Within rigid-ion Morse (force field), wurtzite ZnO [P63mc] (+1% uniaxial strain along [1-100], other dimensions held) (remark: without LO-TO splitting) is found to have a highest zone-center phonon frequency of 648 cm-1. In the lab, unstrained ZnO (P63mc) shows a highest zone-centre phonon of 551.7 cm⁻¹ (single crystal, 10 K, inelastic neutron scattering).

Within r2SCAN meta-GGA, Y₂CN₂O₂ [P6₃/mmc] ([0001] axis strained uniaxially by +0.75%) (remark: without LO-TO splitting) is found to have a highest zone-center phonon frequency of 2224 cm-1.

BaAg₃Ge [I4mm] was studied in HSE06 hybrid DFT (remark: without LO-TO splitting), where its highest zone-center phonon frequency equals 188 cm-1.

Within DFT (PBEsol), full-Heusler LiRh₂Si (remark: without LO-TO splitting) is found to have a highest zone-center phonon frequency of 503 cm-1.

Within DFT (PBEsol), Ti₃Mn [Immm] (under an applied pressure of 3 GPa) (remark: without LO-TO splitting) is found to have a highest zone-center phonon frequency of 281 cm-1.

HgAg₂SiS₄ [I4̄2m] was studied in DFT (PBEsol) (remark: without LO-TO splitting), where its highest zone-center phonon frequency equals 496 cm-1.

Within SevenNet-l3i5 (machine-learned potential), Y4ZrNbZn6 [C2/m] (remark: without LO-TO splitting) is found to have a highest zone-center phonon frequency of 185 cm-1.

Li5PS [P4/mmm] (-0.8% uniaxial strain along [001]) was studied in r2SCAN+D3(BJ)-ATM (remark: without LO-TO splitting), where its highest zone-center phonon frequency equals 505 cm-1.

Within r2SCAN meta-GGA, Rh₄Ni₂AlIn₅ [I4/mmm] (remark: without LO-TO splitting) is found to have a highest zone-center phonon frequency of 256 cm-1.

GeBi₄Te₇ [P3̄m1] (+3% [11̄00]/[0001] shear strain) was studied in rVV10 (remark: without LO-TO splitting), where its highest zone-center phonon frequency equals 139 cm-1.

RbAu₂PS₄ [I222] (fixed RbAu₂PSe₄ cell) was studied in HISS+SOC (remark: without LO-TO splitting), where its highest zone-center phonon frequency equals 543 cm-1.

ScIn2Al [I-4m2] was studied in HSE06 hybrid DFT (remark: without LO-TO splitting), where its highest zone-center phonon frequency equals 223 cm-1.

PbO₂ (plumbic oxide) [Pnnm] (under an applied pressure of 3 GPa) was studied in DFT-LDA (remark: without LO-TO splitting), where its highest zone-center phonon frequency equals 654 cm-1. Measurements on PbO2 (P42/mnm) at ambient pressure find a highest zone-centre phonon of 653 cm⁻¹ (Raman).

Within HISS, CaNiZnAl2 [I4mm] (on the lattice of SrNiZnAl2) (remark: without LO-TO splitting) is found to have a highest zone-center phonon frequency of 288 cm-1.

Within CHGNet 0.3.0 (machine-learned potential), SnSi₃ [R3̄m] ((0001) in-plane biaxial strain of -3%) (remark: without LO-TO splitting) is found to have a highest zone-center phonon frequency of 345 cm-1.

Al₄N₂AsSb [Pmm2] was studied in r2SCAN meta-GGA (remark: without LO-TO splitting), where its highest zone-center phonon frequency equals 632 cm-1.